Computed values

compound & symmetry & case & method & remark & volume [Å³ per atom] & measured \\
\hline
YMn2Ga2C & P4/mmm & - & hybrid DFT (HSE06) & - & 15.4 & - \\
Hf₃SnO₈ & P4̄3m, #215 & - & DFT-LDA & - & 10.6 & - \\
Mo3W5 & Pmm2 & - & r2SCAN+SOC & - & 16.1 & - \\
cristobalite-type germanium oxide & P4₁2₁2, #92 & +0.75% uniaxial strain parallel to [100] & r2SCAN-L & - & 14.4 & unstrained GeO2 (P42/mnm): volume = 9.20 Å³/atom (diffraction) \\
Sr3CaS4 & Cmmm & - & DFT (r2SCAN) & - & 26.5 & - \\
ordered Mg₀.₇₅Zn₀.₂₅O & Pmm2, #25 & (001) biaxial strain, ε = +3% & DFT (r2SCAN) & - & 11.3 & - \\
hafnium(IV) telluride & P6₃mc, #186 & (0001) biaxial strain, ε = +2% & r2SCAN+rVV10 & - & 32.2 & - \\
RbKMgH₄ & I4mm, #107 & at 20 GPa & r2SCAN+D3(BJ) & - & 11.0 & - \\
ordered Hf₀.₅Zr₀.₅O₂ & I4̄m2, #119 & at 10 GPa & PET-OMat-S (machine-learned potential) & - & 13.6 & - \\
La₃Zn₂Ga & P4/mmm, #123 & (100) biaxial strain, ε = -0.75% & DFT (r2SCAN) & - & 26.4 & - \\
HfIrCuIn & F4̄3m, #216 & - & DFT (r2SCAN) & - & 16.7 & - \\
ordered CdSe₀.₅Te₀.₅ & I4̄2d, #122 & at 0.5 GPa & DFT (PBEsol) & - & 30.7 & - \\
cuprous aluminum chloride & I4̄, #82 & - & DFT-LDA & - & 21.8 & CuAlCl4 (Pna21): volume = 25.06 Å³/atom (293 K, diffraction) \\
rhombohedral lanthanum iron oxide & - & (0001) biaxial strain, ε = +2.4% & r2SCAN+rVV10 & - & 12.5 & unstrained LaFeO3 (Pnma): volume = 12.11 Å³/atom (diffraction) \\
Mn5Al2 & C2/m & at 6 GPa & DFT (PBEsol) & - & 10.8 & - \\
FrAgO₂ & Cmcm, #63 & - & DFT (r2SCAN) & - & 25.4 & - \\
As4O2S2TeSe & Cm & - & r2SCAN+D3(BJ) & - & 20.9 & - \\
CaWS₄ & I4₁/a, #88 & - & vdW-DF3-opt1 & - & 23.4 & - \\
OsGa₃ & P4₂/mnm, #136 & (001) biaxial strain, ε = +2.4% & PET-OMat-S (machine-learned potential) & - & 18.8 & - \\
TiPtSi & F4̄3m, #216 & - & DFT-LDA & - & 16.2 & - \\
Cu₂ZnSnS₃Se & P1, #1 & - & PET-OMAD-S+D3(BJ) (machine-learned potential) & - & 19.5 & - \\
Cs₂MoOF₅ & I4mm, #107 & (001) biaxial strain, ε = -1.2% & hybrid DFT (HSE06) & - & 22.1 & - \\
ordered Cd₀.₇₅Zn₀.₂₅Te₀.₇₅S₀.₂₅ & Pmm2, #25 & +2% uniaxial strain parallel to [001] & hybrid DFT (HSE06) & - & 31.1 & - \\
ScAuSe₂ & R3̄m, #166 & - & DFT (PBEsol) & - & 25.2 & - \\
WNbMoAl & P4mm, #99 & - & vdW-DF3-opt1 & - & 16.0 & - \\
CTe & P2₁3, #198 & - & r2SCAN+rVV10 & - & 19.1 & - \\
Ag₂Tl & Cm, #8 & - & r2SCAN+D4 & - & 20.8 & - \\
epsilon-Cu₃Sn & Pmmn, #59 & - & PET-OMAD-S (machine-learned potential) & - & 13.8 & volume = 14.05 Å³/atom (diffraction) \\
ordered Mg₀.₅Cd₀.₅S & P3m1, #156 & -3% uniaxial strain parallel to [11̄00] & CHGNet 0.3.0+D3(BJ) (machine-learned potential) & - & 23.6 & - \\
La2O3 & R-3 & - & DFT (PBEsol) & - & 18.5 & La2O3 (Ia-3): volume = 18.62 Å³/atom (diffraction) \\
ordered In₀.₇₅Ga₀.₂₅As₀.₂₅Sb₀.₇₅ & R3m, #160 & - & MS0 & - & 31.9 & - \\
L10 NiFe & P4/mmm & +0.5% biaxial strain in the (110) plane & hybrid DFT (HSE06) & doubtful: it relaxed to a cell whose proportions differ from the given one's by over 8% & 12.0 & unstrained NiFe (P4/mmm): volume = 11.49 Å³/atom (diffraction) \\